DFT results

According to MACE-MPA-0 (machine-learned potential), 2H delafossite CuGaO2 has a volume per atom of 11.5 Å^3/atom. Measurements on CuGaO2 (R-3m) find a volume of 11.32 Å³/atom (diffraction).